DFT results

Formula  Symmetry  System  Theory  Remark  Result  measured
zinc-blende CdS  F-43m  -  DFT-PBE  -  G_Hill 16.38 GPa; isotropic Young's modulus in the Voigt–Reuss–Hill (VRH) scheme 44.63 GPa; elastic constant C44 23.58 GPa  CdS (P63mc): shear modulus = 15 GPa; CdS (hexagonal, P63mc): Young's modulus = 42 GPa (293 K, polycrystal average from single-crystal data)
cubic HgF2  -  -  DFT-PBEsol  -  G_Hill 14.30 GPa; isotropic Young's modulus in the Voigt–Reuss–Hill (VRH) scheme 40.98 GPa; highest Gamma-point phonon wavenumber of the calculated cell 363.4 cm^-1; Poisson's ratio νH in the Hill approximation 0.433; longitudinal wave velocity of the polycrystalline aggregate 3.594 km/s  -
Fe2PtNi  Pmmm  -  PET-OMat-S (machine-learned potential)  -  G_Hill 84.35 GPa; isotropic Young's modulus in the Voigt–Reuss–Hill (VRH) scheme 218.4 GPa; Poisson's ratio νH in the Hill approximation 0.295; longitudinal wave velocity of the polycrystalline aggregate 4.917 km/s; polycrystalline shear wave velocity 2.654 km/s; Debye temperature ΘD from the average sound velocity 378.3 K  -
Ti4Al3C6  P63/mmc  -  MACE-MPA-0 (machine-learned potential)  -  G_Hill 139.4 GPa; isotropic Young's modulus in the Voigt–Reuss–Hill (VRH) scheme 346.9 GPa; elastic constant C11 435.5 GPa; elastic constant C12 163.9 GPa; elastic constant C13 122.3 GPa; elastic constant C33 365.3 GPa  -
LiGaS2  P3m1  -  DFT-PBE  -  G_Hill 17.46 GPa; isotropic Young's modulus in the Voigt–Reuss–Hill (VRH) scheme 45.42 GPa; elastic constant C11 78.84 GPa; elastic constant C12 36.19 GPa; elastic constant C13 17.81 GPa  -
trigonal Zn5HgSe3Te3  P3m1  -  Stillinger-Weber (force field)  -  G_Hill 26.22 GPa; isotropic Young's modulus in the Voigt–Reuss–Hill (VRH) scheme 69.75 GPa; elastic constant C11 111.5 GPa; elastic constant C12 55.56 GPa; elastic constant C13 45.43 GPa; elastic constant C33 101.7 GPa  -
tetragonal NbCaO2S  P4/mmm  -  MACE-MPA-0 (machine-learned potential)  -  G_Hill 43.14 GPa; isotropic Young's modulus in the Voigt–Reuss–Hill (VRH) scheme 117.3 GPa; elastic constant C11 334.2 GPa; elastic constant C12 100.7 GPa; elastic constant C13 57.82 GPa; elastic constant C33 205.1 GPa  -
tetragonal AlGa2N3  I-4m2  -  MACE-MPA-0 (machine-learned potential)  -  G_Hill 100.6 GPa; isotropic Young's modulus in the Voigt–Reuss–Hill (VRH) scheme 249.8 GPa; elastic constant C11 328.9 GPa; elastic constant C12 27.14 GPa; elastic constant C13 125.8 GPa; elastic constant C33 234.1 GPa  -
cubic Ni2CuO4  Fd-3m  -  MACE-MPA-0 (machine-learned potential)  -  G_Hill 42.55 GPa; isotropic Young's modulus in the Voigt–Reuss–Hill (VRH) scheme 115.8 GPa; elastic constant C11 166.6 GPa; elastic constant C12 125.2 GPa; elastic constant C44 68.70 GPa; Poisson's ratio νH in the Hill approximation 0.361  -
tetragonal HfSi5N8  I-4  -  PET-OMat-S (machine-learned potential)  doubtful: the cell is unstable against strain in DFT  G_Hill 63.43 GPa; isotropic Young's modulus in the Voigt–Reuss–Hill (VRH) scheme 173.6 GPa; elastic constant C11 268.5 GPa; elastic constant C12 249.7 GPa; elastic constant C13 171.3 GPa; elastic constant C33 273.5 GPa  -
tetragonal SnNbSr2O6  P4/mmm  -  CHGNet 0.3.0 (machine-learned potential)  -  G_Hill 58.15 GPa; isotropic Young's modulus in the Voigt–Reuss–Hill (VRH) scheme 154.7 GPa; elastic constant C11 277.2 GPa; elastic constant C12 92.70 GPa; elastic constant C13 90.10 GPa; elastic constant C33 269.5 GPa  -
monoclinic Hf4Si3Ge  P2/m  -  PET-OMAD-S (machine-learned potential)  -  G_Hill 52.05 GPa; isotropic Young's modulus in the Voigt–Reuss–Hill (VRH) scheme 137.5 GPa  -
cubic SnS  Fm-3m  with the lattice vectors of SnSe  MACE-MPA-0 (machine-learned potential)  -  G_Hill 21.12 GPa; isotropic Young's modulus in the Voigt–Reuss–Hill (VRH) scheme 53.02 GPa; elastic constant C11 78.51 GPa; elastic constant C12 14.84 GPa; elastic constant C44 15.96 GPa; Poisson's ratio νH in the Hill approximation 0.255  SnS (Pnma): shear modulus = 23.1 GPa (at room temperature, from the speeds of sound, on a sintered polycrystal); unstrained SnS (Pnma): Young's modulus = 39.6 GPa (ultrasonic pulse echo), Poisson's ratio = 0.37 (ultrasonic pulse echo)
monoclinic Ti8Si7Ge  P2/m  -  PET-OMAD-S (machine-learned potential)  doubtful  G_Hill 50.69 GPa; isotropic Young's modulus in the Voigt–Reuss–Hill (VRH) scheme 134.7 GPa; Poisson's ratio νH in the Hill approximation 0.329; longitudinal wave velocity of the polycrystalline aggregate 6.479 km/s; polycrystalline shear wave velocity 3.270 km/s; Debye temperature ΘD from the average sound velocity 449.9 K  -
hexagonal diamond Si  -  -  GFN1-xTB (tight binding)  -  G_Hill 44.72 GPa; isotropic Young's modulus in the Voigt–Reuss–Hill (VRH) scheme 113.7 GPa; elastic constant C11 150.7 GPa; elastic constant C12 53.60 GPa; elastic constant C13 41.59 GPa; elastic constant C33 170.9 GPa  Si (Fd-3m): shear modulus = 66.7 GPa (298 K, Voigt-Reuss-Hill average); Si (diamond, Fd-3m): Young's modulus = 169 GPa (298 K, in the (111) plane)
hexagonal CdIrTh  P-62m  -  MACE-MPA-0 (machine-learned potential)  -  G_Hill 28.99 GPa; isotropic Young's modulus in the Voigt–Reuss–Hill (VRH) scheme 80.23 GPa; elastic constant C11 142.1 GPa; elastic constant C12 97.34 GPa; elastic constant C13 101.3 GPa; elastic constant C33 151.9 GPa  -